Calculated properties

CHGNet 0.3.0 (machine-learned potential) gives Li2TaVO6 (space group R-3) a mean atomic volume of 10.3 Å³ per atom.

PBE+D3(BJ) predicts that trigonal Ga4Se3S (space group P3m1) has a computed smallest valence-to-conduction band gap at the same k-point of 0.929 eV.

GFN1-xTB (tight binding) predicts that an ultrathin sheet of TiSSe (in-plane strain: +1%, biaxial) (remark: doubtful: the gap is so narrow that the bands may be crossed or inverted) has a computed energy gap of 0.13 eV.

PET-OMAD-S (machine-learned potential) predicts that beta-magnesium arsenide has a min. optical phonon freq. at Γ (imag. as negative) of 109.0 1/cm.

GW (G0W0@PBEsol) predicts that α-AlF3 (space group R-3c) has a computed smallest valence-to-conduction band gap at the same k-point of 12.57 eV. As measured, it has a band gap of 11.0 eV (approximate value).

vdW-DF2 gives Ni3Pb2S2 (space group R-3m) (+2% biaxial strain in the (0001) plane) a mean atomic volume of 20.9 Å³ per atom. When unstrained Ni3Pb2S2 (R-3m) is measured, the volume is 17.51 Å³/atom (diffraction).

GGA-PBE predicts that Sn2Pb3Ge5 (space group I-4m2) has a bulk modulus of 39 GPa.

DFT-LDA gives Fe3Ge2 (space group P-6m2) a bulk modulus of 176 GPa.

r²SCAN predicts that tetragonal Fe2Pt3Ni3 (space group P-4m2) has a magnetic moment per atom of 1.29 Bohr magnetons per atom.

AM05 predicts that B3 zinc(II) oxide has a computed energy gap of 0.63 eV. In the lab, it shows a band gap of 3.27 eV (zinc blende).

r²SCAN predicts that monoclinic VSnS4 (space group P2/m) has a magnetic moment per atom of 0.17 Bohr magnetons per atom.

vdW-DF2 gives orthorhombic MgZn2O3 (space group Imm2) (under uniaxial strain of -1.2% in the [001] direction) a mean atomic volume of 12.9 Å³ per atom.

GGA-PBEsol predicts that InBSb2 (space group R3m) has a formation energy from the elements of 0.44 eV per atom.

GGA-PBEsol gives orthorhombic Y3BiO4Se2 (space group Amm2) a mean atomic volume of 17.4 Å³ per atom.

PET-OMat-S (machine-learned potential) predicts that monoclinic LiFeS2 (space group C2/m) (+3% equibiaxial strain in (001)) has a strain energy per atom of 15.85 meV per atom and an average in-plane normal stress (+ tensile, − compressive) of 5.725 GPa.

GGA-PBE gives monoclinic zirconium dioxide (space group P21/c) a mean atomic volume of 12.0 Å³ per atom. In experiments on it, the volume is 11.74 Å³/atom (diffraction).